V3Mo (Fm-3m) by DFT (r2SCAN) => V/N 14 Å³/atom
Zn3Ga2Se6 (R3) by hybrid DFT (HSE06) => V/N 24 Å³/atom
Rb2AgCrCl6 (P-3m1) by DFT (r2SCAN) => V/N 28 Å³/atom
Ru3Rh5 (Pmm2) by DFT (r2SCAN) => V/N 14 Å³/atom
La2PtSi2 (C2/m) by DFT (r2SCAN) => V/N 24 Å³/atom
HfZnGa (P-6m2) by DFT (r2SCAN) => V/N 17 Å³/atom
ordered Hf0.5Ti2.5N2 (C2/m) by DFT (r2SCAN) => V/N 12 Å³/atom
PbBiO2I (I4mm) by HSE06+D3 => V/N 21 Å³/atom
barium monoferrite (BaFe2S4) (I4/m) by DFT (r2SCAN) => V/N 23 Å³/atom
ZrCuCd2 (I4/mmm) by DFT (r2SCAN) => V/N 19 Å³/atom
stannite-type Cu2ZnGeSe4 by DFT (r2SCAN) => V/N 22 Å³/atom; vs expt.: volume 21.73 Å³/atom (diffraction)
AgPtO2 (P2/m) by DFT (r2SCAN) => V/N 13 Å³/atom
YNi2Ga5 (Immm) by DFT (r2SCAN) => V/N 16 Å³/atom
CaBiTaO5 (Pbca) by r2SCANh => V/N 14 Å³/atom
GdTiO3 (Pnma) by r2SCAN+U => V/N 12 Å³/atom
La3RhSe2 (I4/mmm) by DFT (r2SCAN) => V/N 28 Å³/atom
La2GeCl2 (P-3m1) by r2SCAN+rVV10 => V/N 29 Å³/atom
K2Ga2Sb2O7 (P-3) by DFT (r2SCAN) => V/N 18 Å³/atom
LaMoO4 (P21/c), no spin by hybrid DFT (HSE06) => V/N 13 Å³/atom
Ti2CuSb3 (P-4m2) by r2SCAN+rVV10 => V/N 20 Å³/atom; vs expt.: volume 22.18 Å³/atom (diffraction)
ScFeSi (Pnma) by DFT (r2SCAN) => V/N 15 Å³/atom
ordered AlSb0.125As0.875 (F-43m) by r2SCAN+rVV10 => V/N 23 Å³/atom
Nb5Se2 (I4/mmm) by rev-vdW-DF2 => V/N 19 Å³/atom
Ag2CdGeTe4 (I-42m) by DFT (r2SCAN) => V/N 32 Å³/atom
La2Ni3Rh (R-3m) by DFT (r2SCAN) => V/N 17 Å³/atom
Li3TaO4 (P2/c) by r2SCANh => V/N 9 Å³/atom; vs expt.: Li3TaO4 (C2/c): volume 9.43 Å³/atom (293 K, diffraction)
MgFe2Mo2O8Cl2 (C2/m) by DFT (r2SCAN) => V/N 16 Å³/atom
CaMgNi4 (F-43m) by revTPSS => V/N 14 Å³/atom
ordered Sc0.125Al0.875N (Cm) by DFT (r2SCAN) => V/N 11 Å³/atom
ordered Mg0.25Hg0.75Te (P-43m) by HSEsol => V/N 34 Å³/atom
Mg4CdS5 (R3m) by r2SCAN+rVV10 => V/N 23 Å³/atom
hexagonal YSF by r2SCAN+rVV10 => V/N 20 Å³/atom; vs expt.: volume 19.88 Å³/atom (diffraction)